Computed values

[MACE-MPA-0 (machine-learned potential)] potassium hafnium bromide (KHfBr3) (P63/mmc): volume = 32.1 Å³/atom
[EAM (force field)] Ta2WAu (Ama2): volume = 18.1 Å³/atom
[BEEF-vdW] zirconium tungsten nitride (ZrWN2) (P-6): volume = 11.9 Å³/atom
[rev-vdW-DF2] titanium tantalum molybdenum sulfide (Ti2TaMoS8) (Imm2): volume = 18.8 Å³/atom
[DFT (PBEsol)] hexagonal ZnTe (P63mc): volume = 27.9 Å³/atom; vs experiment: volume = 27.59 Å³/atom (diffraction)
[DFT (r2SCAN)] intermetallic LiSc2Ni (P4/mmm): volume = 18.8 Å³/atom
[DFT (PBEsol)] 4H-Ge (P63/mmc): volume = 23.0 Å³/atom; vs experiment: Ge (Fd-3m): volume = 22.64 Å³/atom (298 K, diffraction)
[OFR2] Zr2Si2TeSe (P4mm): volume = 20.0 Å³/atom
[DFT (PBEsol)] hafnium zirconium carbide (Hf4ZrC5) (I4/m): volume = 12.3 Å³/atom
[hybrid DFT (HSE06)] HfTaNbWC4 (Cm): volume = 11.1 Å³/atom
[DFT (PBEsol)] TiNi5 (F-43m): volume = 11.3 Å³/atom
[SevenNet-l3i5 (machine-learned potential)] Co5Se8 (F-43m): volume = 18.5 Å³/atom
[DFT (r2SCAN)] scandium vanadium oxide (ScV3O6) (R3): volume = 10.5 Å³/atom
[EAM (force field)] intermetallic Ta4WMo (P4/mmm): volume = 17.2 Å³/atom
[DFT (r2SCAN)] cesium zinc iodide (CsZnI3) (C2/m): volume = 45.1 Å³/atom
[MACE-MPA-0 (machine-learned potential)] intermetallic Sr3CaZn2 (P4mm): volume = 35.9 Å³/atom
[DFT (LDA)] lithium niobate-type ZnGeO3: volume = 9.4 Å³/atom
[DFT (PBEsol)] intermetallic NbNi (P4/nmm): volume = 14.1 Å³/atom
[MACE-MPA-0 (machine-learned potential)] nickel palladium germanide (Ni2Pd4Ge3) (Amm2): volume = 14.5 Å³/atom
[rMS-RPBEl] Hf2IrSi2 (P4/mbm): volume = 16.1 Å³/atom
[DFT (r2SCAN)] Cd2BiSbO6 (R3): volume = 13.7 Å³/atom
[DFT (r2SCAN)] La3IrAu (Cmcm): volume = 30.4 Å³/atom
[mBEEF] K2SCl6 (C2/m): volume = 26.6 Å³/atom
[MACE-MPA-0 (machine-learned potential)] RbMgAuTe2 (Cmme): volume = 35.7 Å³/atom
[SevenNet-0 (machine-learned potential)] MgLa2NbO6 (R-3): volume = 13.1 Å³/atom
[hybrid DFT (HSE06)] Cs2Li2TiSe4 (C222): volume = 31.0 Å³/atom
[DFT (r2SCAN)] Pd6Ge2As (P-62m): volume = 15.2 Å³/atom
[hybrid DFT (HSE06)] InSb-IV (Cmcm): volume = 28.1 Å³/atom; vs experiment: InSb (F-43m): volume = 33.85 Å³/atom (diffraction)
[DFT (PBEsol)] Au2ZnAt4 (I-42m): volume = 36.2 Å³/atom
[hybrid DFT (HSE06)] magnesium zinc mercury telluride (MgZn2HgTe4) (I-4): volume = 31.6 Å³/atom
[PET-MAD-S 1.6 (machine-learned potential)] ScSeS (C2/m): volume = 22.6 Å³/atom
[hybrid DFT (HSE06)] zinc-blende BeSe (F-43m): volume = 17.0 Å³/atom